DFT results

| Compound | Symmetry | Method | Volume [A^3/atom] | measured |
|---|---|---|---|---|
| PbZrS3 | Pnma | r²SCAN+rVV10 | 23.8 | volume = 23.63 Å³/atom (diffraction) |
| MoRe | Pm-3m | DFT (r2SCAN) | 15.2 | - |
| Li2Ca3AgPb3 | P-6m2 | DFT (r2SCAN) | 25.9 | - |
| α-As2Te3 | - | r²SCAN+D4 | 29.6 | volume = 28.35 Å³/atom (300 K, diffraction) |
| CaSeO2 | P3 | optB86b-vdW | 17.9 | - |
| K2Cu3S3 | P-62m | r²SCAN+rVV10 | 23.4 | - |
| Sc2BeZn3 | R-3m | DFT (r2SCAN) | 15.6 | - |
| CaY2H4O2 | Imm2 | r²SCANh | 12.5 | - |
| LiZnPO4 | Pnma | DFT (r2SCAN) | 10.1 | LiZnPO4 (Cc): volume = 11.97 Å³/atom (diffraction) |
| SrGa7 | P4/mmm | DFT (r2SCAN) | 20.4 | - |
| TlY2Te6 | I4/mmm | vdW-DF-cx | 30.9 | - |
| Ta2Re | P-3m1 | DFT (r2SCAN) | 16.7 | - |
| high-pressure orthorhombic FeP4 | - | DFT (r2SCAN) | 14.1 | volume = 14.13 Å³/atom (diffraction) |
| POF3 | P-3m1 | r²SCAN+rVV10 | 13.9 | - |
| MgHfH4 | P4/mmm | DFT (r2SCAN) | 8.6 | - |
| Na4Ga3Ge3O12Cl | P-43n | DFT (r2SCAN) | 16.5 | - |